| crystal | space group | case | functional | volume per atom [Å³ per atom] | experiment |
|---|---|---|---|---|---|
| AgCu2Al3 | P-3m1 | - | PET-MAD-S 1.6 (machine-learned potential) | 14.2 | - |
| α-V2O5 | Pmmn | (100) plane strained biaxially by +1.5% | r2SCAN meta-GGA | 13.0 | unstrained V2O5 (Pmmn): volume = 12.65 Å³/atom (diffraction) |
| InAl2P2As | I-4m2 | -1.5% biaxial strain in the (110) plane | HSE06 hybrid DFT | 22.5 | - |
| CaMgS2 | P4/mmm | - | r2SCAN meta-GGA | 20.6 | - |
| LaAg2Zn2 | Fmmm | - | DFT (PBEsol) | 20.1 | - |
| ScAgO2 | P63/mmc | at 12 GPa | PET-OMAD-S (machine-learned potential) | 12.5 | - |
| VPd2Au | P4/mmm | - | r2SCAN meta-GGA | 15.1 | - |
| VMnAl | I4mm | - | r2SCAN meta-GGA | 12.6 | - |
| rock-salt TiC | - | -1.5% uniaxial deformation along [001] | r²SCAN+rVV10 | 10.0 | unstrained TiC (Fm-3m): volume = 10.13 Å³/atom (diffraction) |
| BaAl2PbO6 | R-3 | - | DFT (PBEsol) | 14.8 | - |
| RhCuTe4 | P2/m | +1.6% uniaxial deformation along [100] | SevenNet-l3i5 (machine-learned potential) | 25.3 | - |
| α-Pt2Si | - | +2% uniaxial deformation along [001] | rMS-RPBEl | 15.4 | unstrained Pt2Si (I4/mmm): volume = 15.49 Å³/atom (diffraction) |
| MgZnS2 | R3m | (0001) plane strained biaxially by -4.5% | PET-OMat-S (machine-learned potential) | 20.4 | - |
| CdZnGe2Sb4 | I-4 | - | HSE06 hybrid DFT | 30.1 | - |
| Pb3Si2 | R-3m | - | r²SCAN+SOC | 32.0 | - |
| orthorhombic PtSi | Pnma | (100) plane strained biaxially by +3% | DFT-LDA | 15.2 | unstrained PtSi (Pnma): volume = 14.95 Å³/atom (diffraction) |
| SrMgO2 | P4/nmm | - | r²SCAN-L | 13.6 | - |
| NiO | R-3m | - | DFT-LDA | 8.4 | NiO (Fm-3m): volume = 9.11 Å³/atom (diffraction) |
| P2OS2 | Cmc21 | - | HSE06+D3(BJ) | 19.2 | - |
| YbPdLi4 | F-43m | - | DFT (PBEsol) | 17.4 | - |
| WPtAg | P4/nmm | +1.2% biaxial strain in the (001) plane | EAM (force field) | 16.4 | - |
| Ru2NiAl3 | P4/mmm | - | optB88-vdW | 13.1 | - |
| SnGe4 | R3m | +0.8% uniaxial deformation along [0001] | PET-OMat-S (machine-learned potential) | 26.6 | - |
| NaKSe | P4/nmm | - | DFT (PBEsol) | 30.1 | NaKSe (Pnma): volume = 28.00 Å³/atom (diffraction) |